Calculated properties

| compound | space group | system | experiment | functional | remark | result |
|---|---|---|---|---|---|---|
| CaRu2Ga3 | P6/mmm | - | - | PET-MAD-S 1.6 (machine-learned potential) | - | E_f -0.45 eV atom⁻¹ |
| MgZn2Se3 | P3m1 | - | - | PBEsol | - | static dielectric constant κ 9.3 |
| orthorhombic SrZrO3 | Pnma | - | volume 13.79 Å³/atom (diffraction) | PET-OMat-S (machine-learned potential) | - | cell volume per atom 14.2 Å³ per atom |
| CsLiMgS2 | I-4m2 | - | - | r²SCAN | - | computed band gap Eg 3.82 eV |
| ordered SrTe0.25Se0.75 | R-3m | - | - | PBEsol | - | Debye temperature derived from elastic moduli 250.3 K |
| La2Ge2Se | R-3m | at 2 GPa | - | LDA | - | electronic DOS in a window of about ±0.2 eV centered on the Fermi energy 0.349 states/eV per atom |
| Hf2SnS2Se4 | P3m1 | +1% uniaxial strain along [11-20] | - | HSE06+D3(BJ) | - | computed min. direct gap 1.984 eV; elastic strain energy 0.900 meV/atom; longitudinal stress in uniaxial tension (+) or compression (−) 1.239 GPa |
| MgMoPt6 | P4/mmm | - | - | PBEsol | without LO-TO splitting | maximum zone-center phonon frequency (no LO-TO splitting) 286 cm-1 |